Simulation summary

CsGeB$_3$O$_7$ [Pna2$_1$] / r2SCANh / calculated E$_g$ (direct) 6.51 eV; vs experiment: band gap 5.76 eV
silicon tetraiodide [Pa$\bar{3}$] / MS2 / cell length a 12.511 Å; vs experiment: a = 12.01 Å (cubic)
rocksalt lanthanum monosulfide [Fm$\bar{3}$m] / rev-vdW-DF2 (remark: the same as its TO mode, since it is a metal in this method) / LO(Γ) frequency 264 cm-1
carlinite (thallium(I) sulfide) / r2SCAN+rVV10 / cell length a 12.185 Å / lattice constant c 18.175 Å; vs experiment: a = 12.12, c = 18.175 Å (X-ray diffraction)
portlandite (calcium hydroxide) / r2SCAN+D4 / polycrystalline shear modulus G 24.2 GPa / isotropic Young's modulus 60.6 GPa / orientation-averaged Poisson's ratio 0.252 / C11 112 GPa / C12 35.9 GPa / C13 14.2 GPa; vs experiment: shear modulus 20.9 GPa (single crystal, Brillouin scattering), Young's modulus 51.4 GPa (single crystal, Brillouin scattering), Poisson's ratio 0.23 (single crystal, Brillouin scattering), C11 102 GPa (single crystal, Brillouin scattering), C12 30.2 GPa (single crystal, Brillouin scattering), C13 8.4 GPa (portlandite, single crystal, Brillouin spectroscopy)
AsSe2Tl [P21/c, no. 14] / PBE / cell length a 6.445 Å / b-axis lattice constant 24.877 Å / lattice constant c 12.952 Å / lattice angle β 110.50 deg
tetragonal TlSe [I4/mcm], on the r2SCAN+rVV10 structure / G0W0@HSE06 / calculated E$_g$ 0.84 eV; vs experiment: band gap 0.74 eV
CsCuZrS$_3$ [Cmcm] / r2SCANh / cell length a 3.786 Å / b-axis lattice constant 15.492 Å / lattice constant c 9.850 Å; vs experiment: a = 3.781 Å (single crystal, 293 K, single-crystal X-ray diffraction, on the paper's own axes)
cerium tritelluride [Cmcm] / SCAN / formation enthalpy -1.12 eV/atom
BGO (bismuth germanate) / MS2 / cell length a 10.510 Å; vs experiment: a = 10.527 Å (eulytite type)
cubic yttrium oxide [Ia$\bar{3}$] / rev-vdW-DF2 / bulk modulus 144 GPa; vs experiment: bulk modulus 149.5 GPa (single crystal, Brillouin scattering)
spinel cobalt(II,III) oxide / PBE+D3 (remark: D3 may have made this false) / cell length a 8.057 Å; vs experiment: a = 8.085 Å (powder XRD)
corundum-type Mg$_4$Ta$_2$O$_9$ / optB88-vdW (remark: without LO-TO splitting) / highest phonon wavenumber at q = 0 (without LO–TO splitting) 799 cm-1; vs experiment: highest zone-centre phonon 823 cm⁻¹ (powder, 84 K, Raman scattering)
TeI4 [I41/amd] / revPBE (remark: it relaxed far from the starting structure) / volume 83.6 A^3/atom
tetragonal strontium molybdate / LDA / formation enthalpy -2.85 eV/atom; vs experiment: formation enthalpy -370 kcal/mol, or -2.67 eV/atom (298 K)
rock-salt BaO [Fm-3m] / LDA / volume 20.1 A^3/atom